First-principles data

At the r2SCAN+D3(BJ) level, SnCuO₂ (P4mm) (remark: doubtful: it includes the strain energy of another functional's geometry) shows a formation enthalpy of -0.87 eV/atom.

At the PBEsol level, Cs2SnGeBrCl5 (Pmmm) shows a formation enthalpy of -1.41 eV/atom.

At the r2SCAN level, Zr₂Hf₄C₅N (C2) shows a formation enthalpy of -1.29 eV/atom.

At the revPBE level, Ba₂CaReS₆ (I4/m) (remark: doubtful: it includes the strain energy of another functional's geometry) shows a formation enthalpy of -1.17 eV/atom.

According to PET-OMat-S (machine-learned potential), CaF2-type CoSi₂ has a formation enthalpy of -0.44 eV/atom. Experiment gives it a formation enthalpy of -0.35559 eV/atom.

At the r2SCAN level, TiCo (R-3m) (remark: doubtful: it includes the strain energy of another functional's geometry) shows a formation enthalpy of -0.24 eV/atom. In experiments on TiCo (Pm-3m), the formation enthalpy is -82.6 kJ/mol, or -0.428 eV/atom (298 K, direct synthesis calorimetry).

According to PBE+rVV10L, NbMoN₂ (Pmm2) has a formation enthalpy of -0.87 eV/atom.

At the PET-MAD-S 1.6 (machine-learned potential) level, a sheet of MoReS4 (Cm) (1 layer) (remark: doubtful: it includes the strain energy of another functional's geometry) shows a formation enthalpy of -0.68 eV/atom.

At the PBEsol level, Y3GaO6 (R3) (remark: doubtful: it includes the strain energy of another functional's geometry) shows a formation enthalpy of -3.17 eV/atom.

According to PBEsol, millerite (NiS) (R3m) has a formation enthalpy of -0.47 eV/atom. When it is measured, the formation enthalpy is -82 kJ/mol (millerite, 298.15 K).

At the PBE level, Zn₈Se₂TeS₅ (Pm) shows a formation enthalpy of -0.72 eV/atom.

According to r2SCAN+D3(BJ), K₆Si₂O₇ (P2₁/c) (remark: doubtful: it includes the strain energy of another functional's geometry) has a formation enthalpy of -2.42 eV/atom.

According to LDA, CdHgSTe (R3m) (remark: doubtful: it includes the strain energy of another functional's geometry) has a formation enthalpy of -0.27 eV/atom.

According to r2SCAN, cubic Mg₂Sn (remark: doubtful: it includes the strain energy of another functional's geometry) has a formation enthalpy of -0.26 eV/atom. Experimentally, it has a formation enthalpy of -74 kJ/mol (fluorite structure, relative to gray tin).

According to PBEsol+D3(BJ), CsK (P4/mmm) has a formation enthalpy of 0.00 eV/atom.

According to PBEsol, Al₃InSb₄ (Pm-3m) has a formation enthalpy of 0.05 eV/atom.

At the r2SCAN level, BaS (P63/mmc) shows a formation enthalpy of -2.33 eV/atom. As measured, BaS (Fm-3m) has a formation enthalpy of -111.2 kcal/mol (291 K).

According to r2SCAN, In6AlGaP2Sb6 (Imm2) has a formation enthalpy of -0.25 eV/atom.

According to PET-OMat-S (machine-learned potential), a sheet of HfTaS2Se2 (Pm) (1 layer) (remark: doubtful: it includes the strain energy of another functional's geometry) has a formation enthalpy of -1.17 eV/atom.

According to PBEsol, TiPdSi₂ (Pmc2₁) has a formation enthalpy of -0.56 eV/atom.

According to revPBE, PdSn4 (Ccce) has a formation enthalpy of -0.17 eV/atom. When it is measured, the formation enthalpy is -135 kJ/mol.

According to rSCAN, In₃Ga₃PAs₅ (Pmm2) (remark: doubtful: it includes the strain energy of another functional's geometry) has a formation enthalpy of -0.40 eV/atom.

According to PBE, HfTiCo₂Sb₂ (R3m) (remark: doubtful: it includes the strain energy of another functional's geometry) has a formation enthalpy of -0.56 eV/atom.

At the WC level, Au₂CuSn₃ (P-31m) shows a formation enthalpy of -0.16 eV/atom.

At the PBE level, GeSi₂N₄ (Pm) shows a formation enthalpy of -0.68 eV/atom.

At the r2SCAN+D3(BJ) level, ZrSn₃S₈ (C2/m) shows a formation enthalpy of -0.87 eV/atom.

At the PET-OMat-S+D3(BJ) (machine-learned potential) level, In₃GaAl₄P₆As₂ (Pm) shows a formation enthalpy of -0.35 eV/atom.

At the PBE level, SnGe₂SeTe₂ (P3m1) (remark: doubtful: it includes the strain energy of another functional's geometry) shows a formation enthalpy of -0.19 eV/atom.

At the r2SCAN level, SnWO₄ (I4₁md) shows a formation enthalpy of -1.80 eV/atom. In experiments on SnWO4 (phase not stated), the formation enthalpy is -1163 kJ/mol (298 K).

According to LDA, Pt6GeGaSi (P-6) (remark: doubtful: it includes the strain energy of another functional's geometry) has a formation enthalpy of -0.50 eV/atom.

At the PET-MAD-S 1.6 (machine-learned potential) level, HfSeTe (P3m1) (remark: doubtful: it includes the strain energy of another functional's geometry) shows a formation enthalpy of -1.25 eV/atom.

At the PBEsol level, Zr2CoNiIn (Cmmm) shows a formation enthalpy of -0.49 eV/atom.